{"compound": "monoclinic ordered Si0.5Ge0.5", "space_group": "Pm, no. 6", "system": "neutral interstitial O atom, 32-atom cell", "method": "WC", "calculated largest eigenvalue gap in the neighborhood of the Fermi level [eV]": 0.266, "calculated energy gap between occupied and unoccupied states [eV]": 0.266, "measured": "Si0.5Ge0.5 (alloy, amorphous): optical gap = 1.43 eV (film, hydrogenated a-Si,Ge:H, about 50 at.% Ge, magnetron sputtered, Tauc plot)"}
{"compound": "monoclinic Ta3SbO10", "space_group": "Pm, no. 6", "system": "neutral O monovacancy (site 8 of 10), 28-atom cell", "method": "HSE06 hybrid DFT", "calculated largest eigenvalue gap in the neighborhood of the Fermi level [eV]": 3.583, "calculated energy gap between occupied and unoccupied states [eV]": 3.583}
{"compound": "trigonal Al2BAs3", "space_group": "P3m1, no. 156", "method": "r²SCANh", "calculated largest eigenvalue gap in the neighborhood of the Fermi level [eV]": 1.024, "calculated energy gap between occupied and unoccupied states [eV]": 1.024}
{"compound": "Sb2STe2", "space_group": "R3m", "method": "HSE06@PBE", "calculated largest eigenvalue gap in the neighborhood of the Fermi level [eV]": 0.900, "calculated energy gap between occupied and unoccupied states [eV]": 0.900}
{"compound": "trigonal AlGaInP3", "space_group": "P3m1, no. 156", "method": "SCAN", "calculated largest eigenvalue gap in the neighborhood of the Fermi level [eV]": 1.503, "calculated energy gap between occupied and unoccupied states [eV]": 1.503}
{"compound": "ScInAl2N4", "space_group": "P3m1", "method": "HSE06 hybrid DFT", "calculated largest eigenvalue gap in the neighborhood of the Fermi level [eV]": 2.720, "calculated energy gap between occupied and unoccupied states [eV]": 2.720}
{"compound": "trigonal Zn6SSe5", "space_group": "P3m1, no. 156", "system": "neutral Se monovacancy (site 5 of 5), 36-atom cell", "method": "HSE06@PBE", "calculated largest eigenvalue gap in the neighborhood of the Fermi level [eV]": 2.475, "calculated energy gap between occupied and unoccupied states [eV]": 2.475}
{"compound": "trigonal MoSeS", "space_group": "P-3m1, no. 164", "system": "Sb atom occupying a S lattice site (site 2 of 2), 1 in 12", "method": "GFN1-xTB (tight binding)", "remark": "doubtful: it relaxed to a cell whose proportions differ from the given one's by over 8%", "calculated largest eigenvalue gap in the neighborhood of the Fermi level [eV]": 0.622, "calculated energy gap between occupied and unoccupied states [eV]": 0.000, "measured": "MoSeS (P3m1): band gap = 1.96 eV (film, 1 layer, 13 K, scanning tunnelling spectroscopy)"}
{"compound": "tetragonal ordered Hf0.5Zr0.25Ti0.25O2", "space_group": "P-42m, no. 111", "method": "DFT (PBEsol)", "calculated largest eigenvalue gap in the neighborhood of the Fermi level [eV]": 3.440, "calculated energy gap between occupied and unoccupied states [eV]": 3.440}
{"compound": "CuAu-ordered InGaP2", "space_group": "P-4m2", "system": "neutral In vacancy, 32-atom cell", "method": "PBE+D3", "remark": "doubtful: the moment doesn't fit the electron count, so bands are partly filled on this k-mesh", "calculated largest eigenvalue gap in the neighborhood of the Fermi level [eV]": 0.670, "calculated energy gap between occupied and unoccupied states [eV]": 0.000, "measured": "undoped InGaP2 (phase not stated): band gap = 1.8 eV"}
{"compound": "ZrO2", "space_group": "Pca21", "method": "HSE06@PBE", "calculated largest eigenvalue gap in the neighborhood of the Fermi level [eV]": 5.860, "calculated energy gap between occupied and unoccupied states [eV]": 5.860, "measured": "ZrO2 (phase not stated): band gap = 5.8 eV"}
{"compound": "phenacite-type Ge3N4", "system": "neutral interstitial H atom, 28-atom cell", "method": "DFT (PBEsol)", "calculated largest eigenvalue gap in the neighborhood of the Fermi level [eV]": 2.047, "calculated energy gap between occupied and unoccupied states [eV]": 0.000}